DFT results

| Formula | Space group | System | Functional | Remark | Result | observed |
|---|---|---|---|---|---|---|
| CdZrO3 | R3c | - | DFT-PBEsol | - | cell volume per atom 12.8 A^3/atom | - |
| Pb$_{6}$S$_{5}$Se | C2/m | biaxially strained by +3% in the (001) plane, cell otherwise fixed | DFT-r2SCAN | - | strain energy per atom 18.16 meV per atom; direction-averaged in-plane stress σ$_{ip}$ (positive for tension) 3.396 GPa | - |
| Na3As | Fm-3m | - | PET-OMat-S (machine-learned potential) | without LO-TO splitting | highest Γ-point phonon frequency 172 cm-1 | - |
| TiTaNbN3 | C2/c | - | DFT-r2SCAN | - | density of states within about 0.4 eV of the Fermi energy 0.347 states/eV per atom; energy relative to the Imm2 ordering -13.19 meV per atom | - |
| BaPbSn$_{2}$O$_{6}$ | P4/mmm | - | DFT-PBEsol | - | frequency of the lowest Γ-point optical mode (negative values denote imaginary frequencies) -83.10 cm-1 | - |
| NbOBrI | - | two-dimensional crystal | DFT-PBE | - | E$_{vac}$ − E$_{CBM}$ 4.39 eV | - |
| HgGaSn2O6 | R3 | - | DFT-PBEsol | - | density of states within about 0.2 eV of the Fermi energy 0.115 states/eV per atom | - |
| A15 Nb3Sn | Pm-3n | - | DFT-PBEsol | - | cell volume per atom 18.2 A^3/atom | volume = 18.64 Å³/atom (diffraction) |
| NbWMo | Fmm2 | +3.6% biaxial strain in the (001) plane, other dimensions held | PET-OMat-S (machine-learned potential) | - | strain energy per atom 64.52 meV per atom; direction-averaged in-plane stress σ$_{ip}$ (positive for tension) 15.93 GPa | - |
| BiAlO$_{3}$ | R3m | (0001) in-plane biaxial strain of +1.5% | LDA (VWN) | - | hole effective mass (harmonic mean over directions) 1.661 m0 | - |
| Ni$_{3}$Sn$_{2}$Bi$_{2}$ | C2/m | (010) in-plane biaxial strain of -3% | DFT-PBEsol | - | cell volume per atom 18.3 A^3/atom | - |
| Pb$_{3}$S$_{2}$Se | Immm | uniaxial [100] strain of -1.5% | DFT-PBEsol | - | unit-cell edge length a 4.155 Å; b 5.981 Å; c 12.78 Å; calculated density 7.997 g/cm^3; mean NN distance 2.948 Å; shortest Pb–neighbor distance in the first coordination shell 2.934 Å | - |
| Fe2Ni3 | P-3m1 | - | EAM (force field) | without LO-TO splitting | highest Γ-point phonon frequency 414 cm-1 | - |
| barium hexaboride (BaB$_{6}$) | Pm-3m | - | PBE+D3(BJ) | - | cell volume per atom 11.0 A^3/atom | volume = 11.11 Å³/atom (diffraction) |
| zinc metasilicate (ZnSiO$_{3}$) | Ibam | - | vdW-DF-C09 | - | theoretical minimum direct band gap 3.544 eV | - |
| ordered PbS$_{0.2}$Se$_{0.8}$ | I4/mmm | (110) in-plane biaxial strain of -2.25% | GFN1-xTB (tight binding) | - | cell volume per atom 24.3 A^3/atom | - |